compound	symmetry	theory	result	expt.
YAcO2Cl2	Pmc21	HSE	calculated direct gap E_g^dir 6.38 eV	-
SrZn(CO3)2	I-42d	HSE	calculated direct gap E_g^dir 6.26 eV	-
BaMg2As2	I4/mmm	HSE	calculated direct gap E_g^dir 1.71 eV	-
Cs2BeSiO4	Cm	r²SCAN+rVV10	calculated direct gap E_g^dir 5.37 eV	-
AgAu2I3	Cmc21	HSE	calculated direct gap E_g^dir 2.49 eV	-
MgThF6	Fm-3m	HSE	calculated direct gap E_g^dir 9.18 eV	-
CaAl2S4	Pc	HSE	calculated direct gap E_g^dir 4.92 eV	CaAl2S4 (Fddd): band gap = 4.63 eV (single crystal, 300 K, optical energy gap)
RbBaHgBi	F-43m	HSE	calculated direct gap E_g^dir 1.40 eV	-
CuAl2PN4	P-42m	HSEsol	calculated direct gap E_g^dir 3.12 eV; density ρ 4.37 g/cm3	-
Rh2O3(II)-type Fe2O3	Pbcn	HSE	calculated direct gap E_g^dir 3.17 eV; density ρ 5.43 g/cm3; formation energy ΔE_cp relative to the most competing phases 66 meV atom⁻¹	Fe2O3 (corundum, R-3c): smallest direct gap = 2.58 eV (photoelectrochemical spectral response); Fe2O3 (trigonal, R-3c): density = 5240 kg/m³ (293 K)
Na2ZrCl6	P21/c	HSE	calculated direct gap E_g^dir 4.95 eV	-
ZrSnO4	P2/c	r²SCAN+rVV10	calculated direct gap E_g^dir 4.36 eV	-
Ba2OsMoO6	Fm-3m	r²SCAN+U	calculated direct gap E_g^dir 1.13 eV	-
AcSCl	Pca21	HSE	calculated direct gap E_g^dir 4.35 eV	-
K4(CO3)(O2)	P21/m	GGA-PBEsol	calculated direct gap E_g^dir 2.43 eV	-
IrAsBr	P-3m1	HSE	calculated direct gap E_g^dir 2.35 eV	-
V5F12	P2	r²SCAN+U	calculated direct gap E_g^dir 0.25 eV	-
HgCrSiF6	P4/m	r²SCAN+U	calculated direct gap E_g^dir 2.57 eV	-
Tl2TaF7	P-4m2	HSE	calculated direct gap E_g^dir 5.83 eV	-
Cs4Li2RuP4	P-42m	r²SCAN	calculated direct gap E_g^dir 0.60 eV	-
Cs5GdS4	P-4m2	GGA-PBE	calculated direct gap E_g^dir 2.02 eV	-
ferroelectric LiNbO3	-	HSE	calculated direct gap E_g^dir 5.16 eV; density ρ 4.66 g/cm3; formation energy ΔE_cp relative to the most competing phases -27 meV atom⁻¹	smallest direct gap = 3.9 eV (single crystal, 298 K, direct transition), density = 4.7 g/cm³ (single crystal, Li-deficient)
SrY2Al2O7	I4/mmm	r²SCANh	calculated direct gap E_g^dir 5.73 eV; density ρ 5.42 g/cm3; formation energy ΔE_cp relative to the most competing phases -1 meV atom⁻¹	-
MgBeZnAs2	P3m1	r²SCAN+rVV10	calculated direct gap E_g^dir 1.94 eV	-